1. UAsS [P4/nmm, tetragonal]: PBEsol+SOC (remark: doubtful) density of states within about 0.4 eV of the Fermi energy 1.411 states/eV per atom, maximum atom-resolved spin moment 1.457 μ_B, highest atom-resolved orbital moment m_L in absolute value 1.829 μ_B [measured: ordered moment 1.14 μB (for U, neutron diffraction)]
2. CaMnSbH [P4/nmm, tetragonal]: r2SCAN meta-GGA (remark: not the ground state) density of states within about 0.4 eV of the Fermi energy 0.454 states/eV per atom, spin polarization near the Fermi level -14.41 %, maximum atom-resolved spin moment 3.447 μ_B
3. Ba2Au2GaSn [Pmc21, orthorhombic], superlattice period 1 + 1: r2SCAN+SOC density of states within about 0.4 eV of the Fermi energy 0.551 states/eV per atom
4. AuCu2 [Cmcm, orthorhombic]: HSE06 hybrid DFT density of states within about 0.4 eV of the Fermi energy 0.230 states/eV per atom
5. AgAu [Pmma], 3 + 3 superlattice: DFT (PBEsol) (remark: doubtful: the k-mesh, or the interpolation on it, may be too coarse) density of states within about 0.4 eV of the Fermi energy 0.280 states/eV per atom
6. Pd2Te [P63/mmc, hexagonal]: r2SCAN meta-GGA density of states within about 0.4 eV of the Fermi energy 0.522 states/eV per atom, Hill-averaged shear modulus G_H 27.50 GPa, Hill Young's modulus E_H 76.59 GPa, elastic constant C11 144.9 GPa, elastic constant C12 112.8 GPa, elastic constant C13 101.7 GPa
7. MnFeB [P4/nbm, tetragonal], superlattice period 2 + 2: DFT (PBEsol) density of states within about 0.4 eV of the Fermi energy 0.978 states/eV per atom, spin polarization near the Fermi level 4.81 %, maximum atom-resolved spin moment 1.446 μ_B
8. isoferroplatinum (FePt3): r2SCAN meta-GGA (remark: not the ground state) density of states within about 0.4 eV of the Fermi energy 0.784 states/eV per atom, spin polarization near the Fermi level -32.06 %, maximum atom-resolved spin moment 3.574 μ_B, atomic orbital magnetic moment (most magnetic element) 0.083 μ_B [measured: ordered moment 3.3 μB (for Fe, neutron diffraction)]
9. TaTiNb4Mo6 [Cmmm, orthorhombic], superlattice period 2 + 2: DFT (PBEsol) density of states within about 0.4 eV of the Fermi energy 0.861 states/eV per atom
10. NiAuAg2 [R3m, rhombohedral]: DFT (PBEsol) density of states within about 0.4 eV of the Fermi energy 0.758 states/eV per atom, spin polarization near the Fermi level -27.01 %, maximum atom-resolved spin moment 0.287 μ_B
11. Th2CuAgAsPO2 [Pmm2, orthorhombic], superlattice period 1 + 1: TPSS density of states within about 0.4 eV of the Fermi energy 0.045 states/eV per atom
12. CuGeAsS [R3m, rhombohedral]: DFT (PBEsol) density of states within about 0.4 eV of the Fermi energy 0.115 states/eV per atom
13. Cu2GeSTe2 [Imm2, orthorhombic]: r2SCAN+SOC density of states within about 0.4 eV of the Fermi energy 0.291 states/eV per atom
14. Hf2Ru2SiGe [P-6m2], 1 + 1 superlattice: DFT (PBEsol) density of states within about 0.4 eV of the Fermi energy 0.665 states/eV per atom, Hill-averaged shear modulus G_H 58.36 GPa, Hill Young's modulus E_H 159.2 GPa, elastic constant C11 321.1 GPa, elastic constant C12 239.9 GPa, elastic constant C13 96.22 GPa
15. Pt2Ag5Au5 [Pmmm, orthorhombic], superlattice period 1 + 1: DFT (PBEsol) density of states within about 0.4 eV of the Fermi energy 0.375 states/eV per atom
16. HfTiCr4 [Pmma], 2 + 2 superlattice: HSE06 hybrid DFT density of states within about 0.4 eV of the Fermi energy 0.432 states/eV per atom, Hill-averaged shear modulus G_H 72.62 GPa, Hill Young's modulus E_H 196.2 GPa, Poisson's ratio (Voigt–Reuss–Hill average) 0.351, v_L (polycrystal) 6.013 km s⁻¹, transverse elastic wave velocity in the polycrystal 2.879 km s⁻¹
17. Hf2Ru [P4/mmm]: r2SCAN meta-GGA density of states within about 0.4 eV of the Fermi energy 0.673 states/eV per atom
18. Ba2CaIn2Sb4 [C2/m, monoclinic]: DFT (PBEsol) density of states within about 0.4 eV of the Fermi energy 0.287 states/eV per atom
19. CrB-type yttrium monosilicide: r2SCAN meta-GGA density of states within about 0.4 eV of the Fermi energy 0.493 states/eV per atom
20. UPS [P4/nmm, tetragonal]: DFT-LDA density of states within about 0.4 eV of the Fermi energy 1.684 states/eV per atom, spin polarization near the Fermi level 53.90 %, maximum atom-resolved spin moment 1.592 μ_B [measured: ordered moment 1.6 μB (ZrSiS type, for U)]
21. Sc2ZnSe [Cmcm]: DFT (PBEsol) density of states within about 0.4 eV of the Fermi energy 0.681 states/eV per atom
22. TiNi2SiGe [I4mm, tetragonal], superlattice period 1 + 1: DFT-LDA density of states within about 0.4 eV of the Fermi energy 0.724 states/eV per atom
23. NbMoS4 [R3m], 1 + 1 superlattice: r2SCAN+D3(BJ) density of states within about 0.4 eV of the Fermi energy 0.367 states/eV per atom
24. NiSnBiSb [Pm], 1 + 1 superlattice: DFT (PBEsol) density of states within about 0.4 eV of the Fermi energy 0.575 states/eV per atom
25. MoPdPt [Cmme, orthorhombic], superlattice period 2 + 2: SG4 density of states within about 0.4 eV of the Fermi energy 0.735 states/eV per atom
26. Ti6HfAl [P-3m1, trigonal], superlattice period 2 + 2: DFT (PBEsol) density of states within about 0.4 eV of the Fermi energy 1.155 states/eV per atom
27. beta-V2N [P-31m]: r2SCAN meta-GGA density of states within about 0.4 eV of the Fermi energy 0.576 states/eV per atom
28. V4C2SnGe [P-6m2, hexagonal], superlattice period 1 + 1: HSE06 hybrid DFT density of states within about 0.4 eV of the Fermi energy 0.494 states/eV per atom
29. TiVB2 [P21/c, monoclinic], superlattice period 2 + 2: vdW-DF2 density of states within about 0.4 eV of the Fermi energy 0.446 states/eV per atom
30. ordered LuSb0.5As0.5 [R-3m, rhombohedral]: r2SCAN meta-GGA density of states within about 0.4 eV of the Fermi energy 0.127 states/eV per atom
31. NiSnSb2 [P3m1, trigonal]: TASK density of states within about 0.4 eV of the Fermi energy 0.528 states/eV per atom
32. Ba2Mg4Au2ZnCd [P4mm, tetragonal], superlattice period 1 + 1: SCAN density of states within about 0.4 eV of the Fermi energy 0.612 states/eV per atom